Sc$_{2}$GeSb$_{2}$Te$_{7}$ in No. 164, bismuth atom occupying a tellurium lattice site (next to 3 Sc), site fraction 1/21
functional: DFT (LDA)
remark: doubtful
net spin moment of the cell: 0.000 μB
largest spin moment on one atom: 0.000 μB

Mg2RhAl3 in P63/mmc, (10-10) surface, 4.5 Å film
functional: DFT-HSE06
density of states within about 0.2 eV of the Fermi level: 0.421 states/eV per atom

SrTa2V2O11 in Cm, Zr substituting for Ta (site 2 of 2), 1 in 4
functional: DFT-r2SCAN
lattice constant a: 9.605 Å
lattice constant b: 5.567 Å
lattice constant c: 9.621 Å
mean distance from the doped site to its 6 nearest neighbours: 2.077 Å
change in volume per atom: 2.118 %

Y2CI2 in R-3m, sheet, 2 layers
functional: rSCAN
mean electron effective mass: 0.35 electron masses

GaIn$_{2}$P$_{2}$Sb in No. 119, cadmium atom occupying an indium lattice site, site fraction 1/10
functional: DFT (LDA)
remark: doubtful: it includes the strain energy of another functional's geometry
substitution energy: 0.39 eV

SnAu$_{3}$Mg$_{2}$Sr$_{3}$ in No. 38, (010)-oriented surface, 20.2 Å thick film
functional: N12
work function: 2.52 eV

Sn$_{2}$NbSe$_{6}$ in No. 12
functional: r2SCAN+D3(BJ)
volume: 25.4 Å³ per atom

SnAg$_{5}$Au$_{6}$ in No. 12
functional: SevenNet-l3i5 (machine-learned potential)
lowest optical phonon at the zone centre (negative if imaginary): 34.45 cm⁻¹

AgCoLa$_{2}$ in No. 11
functional: DFT-PBEsol
volume: 24.1 Å³ per atom

Ga$_{2}$PdIrSr in No. 129, (100)-oriented surface, 8.7 Å thick film
functional: TM
remark: doubtful
density of states within about 0.2 eV of the Fermi level: 0.456 states/eV per atom

Rh$_{4}$TiCa$_{2}$As$_{3}$ in No. 115, phosphorus atom occupying an arsenic lattice site (4-fold site), site fraction 1/9
functional: r2SCAN+rVV10
density of states within about 0.4 eV of the Fermi level: 0.562 states/eV per atom

AgRu$_{2}$Y$_{4}$ in No. 166
functional: PET-OMat-S (machine-learned potential)
bulk modulus: 78 GPa

WBa$_{2}$O$_{5}$ in No. 62, tin atom occupying a tungsten lattice site, site fraction 1/4
functional: DFT-HSE06
calculated widest gap near the Fermi level: 2.615 eV
calculated gap between filled and empty levels: 0.029 eV
net spin moment of the cell: 2 μB
largest spin moment on one atom: 0.591 μB
lab value: undoped WBa2O5 (Pnma): band gap = 3.9 eV (powder, UV-vis diffuse reflectance)

WMo4S4Se6 in Cm, sheet, 2 layers
functional: DFT (LDA)
calculated smallest direct gap: 1.395 eV

Ga$_{2}$Au$_{2}$Sr in No. 129, neutral gold monovacancy (4-fold site), simulation box of 30 atoms
functional: r2SCAN+SOC
density of states within about 0.4 eV of the Fermi level: 0.435 states/eV per atom

Fe$_{2}$Ge, slab model of the (10$\bar{1}$0) surface, thickness ~11 Å, Co replacing the outermost Fe atoms
functional: DFT-PBEsol
density of states within about 0.2 eV of the Fermi level: 0.775 states/eV per atom
spin polarisation near the Fermi level: -54.35 %
largest spin moment on one atom: 2.430 μB